We ran DFT (PBE) on Sn2CdSeTe2 (P21/m) (in the Sn2GeSeTe2 lattice) and found that its calculated band gap is 0.00 eV.
When Ti4IrAu3 (P4/mmm) is calculated with DFT (PBEsol), the formation energy is -0.47 eV per atom.
We ran HSE06@PBE on BiAlO3 (R3m) (-2.4% biaxial strain in the (0001) plane) and found that its calculated band gap is 3.99 eV.
When Nb4Zn3Al6Si3 (Pmm2) is calculated with PET-OMat-S (machine-learned potential), the lowest optical phonon at the zone centre (negative if imaginary) is 98.37 cm⁻¹.
When NaSnN (P63mc) (-1% [0001] uniaxial strain) is calculated with HSE06@PBE, the calculated smallest direct gap is 2.203 eV.
When Pd2InAl3 (Fmm2) (+2% biaxial strain in the (100) plane) is calculated with DFT (PBEsol), the density of states within about 0.2 eV of the Fermi level is 0.404 states/eV per atom and the mean in-plane stress, positive in tension is 3.618 GPa.
When ordered SnHf0.5Ti0.5O3 (Pmm2) is calculated with DFT (PBEsol), the calculated band gap is 1.49 eV.
We ran r2SCAN+rVV10 on SbB2N3 (Fmm2) (remark: doubtful: it includes the strain energy of another functional's geometry) and found that its formation energy is -0.26 eV per atom.
We ran DFT (PBE) on beta-Ge3N4 (P63/m) (+1% biaxial strain in the (0001) plane) (remark: doubtful) and found that its hole mass (harmonic mean over directions) is 4.053 m_e and its energy relative to the unstrained cell is 3.047 meV/atom.
We ran r2SCAN+rVV10 on TaNbMo (P3m1) and found that its formation energy is -0.09 eV per atom.
When ordered ZnSn0.5Ge0.5O3 (R3) is calculated with r2SCAN meta-GGA, the volume is 10.4 Å³ per atom.
When In6P5As (P3m1) is calculated with SevenNet-0 (machine-learned potential) (remark: without LO-TO splitting), the highest zone-center phonon is 316 cm⁻¹.
We ran rigid-ion Morse (force field) on Mn2NiO3 (P-3m1) (-1.6% uniaxial strain along [0001]) and found that its volume is 10.2 Å³ per atom.
When Li2BaMgP2O8 (P-3m1) is calculated with HSE06@PBE, the calculated smallest direct gap is 6.766 eV.
We ran DFT (PBE) on CaCN2 (R-3m) (+1.2% uniaxial strain along [11-20]) and found that its lowest optical phonon at the zone centre (negative if imaginary) is 230.6 cm⁻¹, its mean electronic relative permittivity is 3.333 and its long-wavelength refractive index (mean over directions) is 1.826.
When NaLiNb2O6 (R3) (-1.6% uniaxial strain along [0001]) is calculated with GLLB-SC, the hole mass (harmonic mean over directions) is 3.823 m_e.
Experimentally, CdS (wurtzite, P63mc) has a Debye temperature of 215 K (calorimetric, low-temperature limit). We ran Stillinger-Weber (force field) on zinc-blende CdS (F-43m) and found that its elastic Debye temperature is 331.6 K.
When Zn6S3SeTe2 (P3m1) ((0001) plane strained biaxially by -0.8%) is calculated with HSE06@PBE, the calculated band gap is 1.19 eV.
When NiAuAg6In4 (Cm) (+2% (010) biaxial strain, out-of-plane dimension fixed) is calculated with r2SCAN meta-GGA, the calculated band gap is 0.00 eV.
When an atomically thin sheet of HgSnBr6 is calculated with LDA (VWN), the calculated smallest direct gap is 1.733 eV.
We ran r2SCAN meta-GGA on HfSnS4 (P21/m) and found that its calculated band gap is 0.56 eV.
When In2GaAs3 (Imm2) is calculated with DFT (PBEsol), the formation energy is -0.23 eV per atom.
We ran DFT (PBEsol) on In2GaSb3 (P3m1) and found that its formation energy is -0.07 eV per atom.
When KScHf2O6 (Amm2) (at 8 GPa) is calculated with MACE-MPA-0 (machine-learned potential), the volume is 13.3 Å³ per atom.
We ran r2SCAN meta-GGA on AgCu2Sn (R3m) (at 2 GPa) and found that its lattice constant a is 4.435 Å, its lattice constant c is 21.88 Å, its density is 9.456 g/cm³, its mean distance to the nearest neighbour is 2.614 Å, its shortest distance from Cu to its first shell of neighbours is 2.562 Å and its longest distance from Cu to its first shell of neighbours is 3.231 Å.
When TaZrN (P4/nmm) is calculated with r2SCAN meta-GGA, the density is 10.70 g/cm³, the mean distance to the nearest neighbour is 2.219 Å, the lattice constant a is 3.105 Å, the lattice constant c is 9.216 Å and the mean distance from the Zr site to its first shell of neighbours is 2.264 Å.
When FeRhPtAl (Pmmm) (+3% uniaxial strain along [010]) is calculated with LAK, the magnetic moment is 1.01 μB per atom.
When ordered Ba0.5Sr0.5F2 (Imma) is calculated with DFT (PBE) (remark: doubtful), the hole mass (harmonic mean over directions) is 4.031 m_e.
When zinc aluminate spinel (Fd-3m) is calculated with HSE06 hybrid DFT, the calculated smallest direct gap is 5.937 eV.
As measured, BaFeO3 (R3m) has a volume of 13.08 Å³/atom (293 K, diffraction). We ran BLYP on cubic perovskite BaFeO3 (collinear AFM, moments changing sign from one (111) plane to the next) and found that its volume is 13.1 Å³ per atom.
When an atomically thin sheet of ordered PtS1.25Te0.5Se0.25 (in the Sn4S5Te2Se lattice) is calculated with DFT (PBE) (remark: doubtful), the electron affinity is 4.27 eV.
We ran DFT (PBEsol) on TaVCo4 (F-43m) (in the TaNbCo4 lattice) and found that its density of states within about 0.2 eV of the Fermi level is 1.757 states/eV per atom and its spin polarisation near the Fermi level is -9.13 %.